{"formula": "Ba2RuH6", "sg": "Fm-3m", "xc": "G0W0 with spin-orbit coupling", "calculated band gap [eV]": 3.31}
{"formula": "GeSi5P4", "sg": "C2/m", "case": "temperature: 300", "xc": "Boltzmann equation in r2SCAN", "isotropic average of the lattice thermal conductivity tensor at room temperature (Boltzmann transport, r2SCAN meta-GGA) [W/mK]": 33.96}
{"formula": "Os2B3", "sg": "P63/mmc", "xc": "r2SCAN+rVV10", "average volume per atom [A^3/atom]": 9.5}
{"formula": "Na2TiNiH6", "sg": "P4/mmm", "xc": "r2SCAN+rVV10", "remark": "the magnetic order is undecided", "net magnetization [μB per atom]": 0.07}
{"formula": "Li4MnRh6P6", "sg": "No. 229", "xc": "a learned potential, Reuss's bound at 300 K, on a structure that the potential relaxed and DFT didn't", "Reuss bulk modulus at room temperature from a machine-learning interatomic potential [GPa]": 106.4}
{"formula": "PtSe2", "sg": "No. 166", "xc": "r2SCAN+D4", "E_form [eV atom⁻¹]": -0.42}
{"formula": "AlNbO4", "sg": "No. 109", "case": "temperature: 300", "xc": "Boltzmann equation in r2SCAN", "lattice thermal conductivity (κxx + κyy + κzz)/3 at room temperature in r2SCAN [W/mK]": 6.3, "expt.": "AlNbO4 (C2/m): thermal conductivity = 2 W/(m K) (polycrystal, 90.6% dense, 298 K, laser flash with DSC heat capacity)"}
{"formula": "Cd3Se2Br2", "sg": "Pmc21", "xc": "r2SCAN+D4", "E_form [eV atom⁻¹]": -0.85}